Calculations on Te2Zr in Fd-3m, cubic with r2SCAN yield a ΔEf of -1.05 eV atom⁻¹. Experiment gives Te2Zr (P-3m1) a formation enthalpy of -294.1 kJ/mol (powder, 298.15 K, fluorine combustion calorimetry). With r²SCAN+rVV10, we obtain for Ag3CsSe2 in C2/m, monoclinic a ΔEf of -0.53 eV atom⁻¹.